Calculated properties

| crystal | symmetry | case | functional | remark | V/N [Å³ per atom] | measured |
|---|---|---|---|---|---|---|
| Ir2NiCuAl4 | No. 65 | - | LDA | - | 12.5 | - |
| Pb2TiZrO6 | P4/mmm | - | MACE-MPA-0 (machine-learned potential) | - | 13.8 | - |
| BaSrZr2O6 | No. 123 | -1% (001) biaxial strain | PET-OMAD-S (machine-learned potential) | - | 14.1 | - |
| GaAl2P3 | Cmc21 | Cmc21 order with 56% unlike pairs | GGA-PBE | - | 20.9 | - |
| SrGa2 | P6/mmm | -0.8% uniaxial strain along [1-100] | GGA-PBEsol | - | 25.2 | - |
| Sr2ZrRuO6 | No. 87 | under uniaxial strain of -2% in the [001] direction | MACE-MPA-0 (machine-learned potential) | - | 13.4 | - |
| cubic perovskite CsCaCl3 | Pm-3m | +1.5% biaxial strain in the (110) plane | LDA | - | 29.4 | - |
| sulvanite-type Cu3TaS4 | P-43m | - | GGA-PBE | - | 21.4 | - |
| Ag2GaAlO4 | No. 164 | - | GGA-PBEsol | - | 11.5 | - |
| Ta2NbN3 | No. 155 | - | LDA | - | 10.5 | - |
| Sn3Ge3N8 | No. 6 | +1% (001) biaxial strain | GGA-PBEsol | - | 14.4 | - |
| LaCuNCl | No. 160 | - | GGA-PBEsol | - | 22.5 | - |
| CSi3 | No. 5 | - | GGA-PBE | - | 15.1 | - |
| rock-salt cesium bromide | - | - | WC | - | 46.3 | - |
| rock-salt lead selenide | - | - | GGA-PBEsol | - | 28.3 | volume 28.45 Å³/atom (120 K, diffraction) |
| HgMnSSe | No. 8 | +1.5% (001) biaxial strain | PET-OMat-S (machine-learned potential) | doubtful | 26.8 | - |